{"compound": "Ni2CuAl3", "space_group": "Cmmm", "method": "HISS", "near-Fermi-level density of states (DOS, window half-width ≈ 0.2 eV) [states/eV per atom]": 0.192, "isotropic shear modulus μ (Hill approximation) [GPa]": 84.04, "E_VRH [GPa]": 214.7, "ν_H": 0.278, "polycrystalline longitudinal elastic wave velocity v_l [km s⁻¹]": 6.736, "aggregate shear-wave velocity V_S [km s⁻¹]": 3.738}
{"compound": "TaVSn2", "space_group": "No. 107", "method": "DFT (r2SCAN)", "near-Fermi-level density of states (DOS, window half-width ≈ 0.2 eV) [states/eV per atom]": 0.820, "mean magnitude of the group velocity on the Fermi surface [10⁵ m/s]": 3.129}
{"compound": "RuPt3", "space_group": "No. 221", "method": "PBEsol+SOC", "near-Fermi-level density of states (DOS, window half-width ≈ 0.2 eV) [states/eV per atom]": 1.521, "mean magnitude of the group velocity on the Fermi surface [10⁵ m/s]": 2.977}
{"compound": "Hf3S4Te2", "space_group": "No. 12", "system": "(100) plane strained biaxially by -1%", "method": "HSE06+D3(BJ)", "near-Fermi-level density of states (DOS, window half-width ≈ 0.2 eV) [states/eV per atom]": 0.084, "E_strain [meV atom⁻¹]": 1.267, "average in-plane normal stress (+ tensile, − compressive) [GPa]": -0.798}
{"compound": "Mg2Sc2Cu", "space_group": "No. 139", "method": "DFT (LDA)", "near-Fermi-level density of states (DOS, window half-width ≈ 0.2 eV) [states/eV per atom]": 0.940, "isotropic shear modulus μ (Hill approximation) [GPa]": 29.23, "E_VRH [GPa]": 75.67, "elastic constant C11 [GPa]": 106.9, "elastic constant C12 [GPa]": 42.39, "elastic constant C13 [GPa]": 55.38}
{"compound": "HfVCN", "space_group": "Pmn21", "method": "BEEF-vdW", "near-Fermi-level density of states (DOS, window half-width ≈ 0.2 eV) [states/eV per atom]": 0.360}
{"compound": "Ca2Rh3", "space_group": "No. 71", "method": "HSE12s", "near-Fermi-level density of states (DOS, window half-width ≈ 0.2 eV) [states/eV per atom]": 0.317, "spin polarization around the Fermi energy [%]": -29.66, "highest spin magnetic moment among all atomic sites [μB]": 0.810}
{"compound": "SrLaFe", "space_group": "Cmcm", "method": "DFT (r2SCAN)", "near-Fermi-level density of states (DOS, window half-width ≈ 0.2 eV) [states/eV per atom]": 0.981, "spin polarization around the Fermi energy [%]": -27.82, "highest spin magnetic moment among all atomic sites [μB]": 2.732}
{"compound": "TaV2SiC4", "space_group": "P3m1", "method": "DFT (PBEsol)", "near-Fermi-level density of states (DOS, window half-width ≈ 0.2 eV) [states/eV per atom]": 0.610, "isotropic shear modulus μ (Hill approximation) [GPa]": 80.22, "E_VRH [GPa]": 214.0, "elastic constant C11 [GPa]": 346.0, "elastic constant C12 [GPa]": 148.8, "elastic constant C13 [GPa]": 148.8}
{"compound": "molybdenum mononitride (MoN)", "space_group": "No. 194", "system": "(10-10) plane strained biaxially by -2.4%", "method": "hybrid DFT (HSE06)", "near-Fermi-level density of states (DOS, window half-width ≈ 0.2 eV) [states/eV per atom]": 0.284, "E_strain [meV atom⁻¹]": 31.21, "average in-plane normal stress (+ tensile, − compressive) [GPa]": -21.50}
{"compound": "ZrPtCu2", "space_group": "No. 123", "method": "DFT (PBEsol)", "near-Fermi-level density of states (DOS, window half-width ≈ 0.2 eV) [states/eV per atom]": 1.093}
{"compound": "MgZr2Au3", "space_group": "P4/mmm", "method": "hybrid DFT (HSE06)", "near-Fermi-level density of states (DOS, window half-width ≈ 0.2 eV) [states/eV per atom]": 0.539}
{"compound": "Zr3AgZn2", "space_group": "No. 123", "method": "DFT (LDA)", "near-Fermi-level density of states (DOS, window half-width ≈ 0.2 eV) [states/eV per atom]": 0.682}
{"compound": "Heusler TiCo2Al", "space_group": "No. 225", "system": "(001) plane strained biaxially by +3.6%", "method": "DFT (r2SCAN)", "near-Fermi-level density of states (DOS, window half-width ≈ 0.2 eV) [states/eV per atom]": 0.339, "mean magnitude of the group velocity on the Fermi surface [10⁵ m/s]": 3.810, "spin polarization around the Fermi energy [%]": 96.42, "highest spin magnetic moment among all atomic sites [μB]": 0.852, "E_strain [meV atom⁻¹]": 31.19, "average in-plane normal stress (+ tensile, − compressive) [GPa]": 10.77, "measured": "unstrained TiCo2Al (Fm-3m): ordered moment 0.35 μB (for Co)"}
{"compound": "Zr3PtAl3Si2", "space_group": "No. 189", "method": "hybrid DFT (HSE06)", "near-Fermi-level density of states (DOS, window half-width ≈ 0.2 eV) [states/eV per atom]": 0.553, "isotropic shear modulus μ (Hill approximation) [GPa]": 55.44, "E_VRH [GPa]": 147.9, "elastic constant C11 [GPa]": 189.8, "elastic constant C12 [GPa]": 125.4, "elastic constant C13 [GPa]": 118.5}
{"compound": "Zr2N", "space_group": "No. 162", "method": "DFT (r2SCAN)", "near-Fermi-level density of states (DOS, window half-width ≈ 0.2 eV) [states/eV per atom]": 0.800}